DFT results

- C₁₈H₁₂N₆NiS₄ [P1̄, No. 2], at 2 gigapascals: r2SCAN+rVV10 (remark: doubtful: the cell isn't fully relaxed) calculated Eg (direct) 1.214 eV
- Cs4CdSc2Cl12 [R-3m], +1.12% shear strain between [11-20] and [1-100]: HSE calculated Eg (direct) 5.016 eV, energy difference ΔE with respect to the unstrained lattice 0.154 meV per atom, shear stress 0.125 GPa
- Ca3Sn2GeF18 [R32]: HSE calculated Eg (direct) 7.955 eV, median energy of optical excitations 16.07 eV
- chalcopyrite ZnGeP2 [I-42d], -0.5% biaxial strain in the (110) plane: HSE calculated Eg (direct) 2.038 eV, harmonic mean of the directional hole effective masses 0.250 m_e, energy difference ΔE with respect to the unstrained lattice 0.564 meV per atom, average in-plane stress (tensile positive) -0.929 GPa [observed: unstrained ZnGeP2 (I-42d): hole mass = 0.5 m_e (260 to 430 K, transport); unstrained ZnGeP2 (chalcopyrite, I-42d): smallest direct gap = 2.37 eV (298 K)]
- Al₂In₃As₂Sb₃ [R3m, No. 160], biaxial ε∥ = -2%, (0001) plane: r2SCANh calculated Eg (direct) 0.262 eV
- Au₂PbSiSe₄ [I222, No. 23]: r²SCAN calculated Eg (direct) 1.494 eV
- Sc₂SrS₃O [Cmc2₁, No. 36], biaxial ε∥ = +0.75%, (001) plane: optB88-vdW calculated Eg (direct) 1.195 eV
- wurtzite aluminum nitride [P6₃mc, No. 186]: HISS calculated Eg (direct) 6.768 eV, harmonic mean of the directional hole effective masses 0.694 m_e [observed: band gap = 6.2 eV (wurtzite, 300 K, direct)]
- α-cristobalite silica [P4₁2₁2, No. 92]: evGW@r2SCAN calculated Eg (direct) 9.894 eV [observed: SiO2 (P42/mnm): optical gap = 8.75 eV (single crystal, 290 K, optical absorption threshold)]
- Sn₂MgSrO₆ [R3, No. 146], lattice parameters set to MgCdSn₂O₆ values: HSE calculated Eg (direct) 4.588 eV
- C₁₆H₈N₂ [P1̄, No. 2]: r2SCANh calculated Eg (direct) 2.236 eV
- Mg₅CaAs₄ [P3̄m1, No. 164], biaxial ε∥ = +2%, (0001) plane: HSE calculated Eg (direct) 1.667 eV, harmonic mean of the directional hole effective masses 0.232 m_e, energy difference ΔE with respect to the unstrained lattice 7.108 meV per atom, average in-plane stress (tensile positive) 2.503 GPa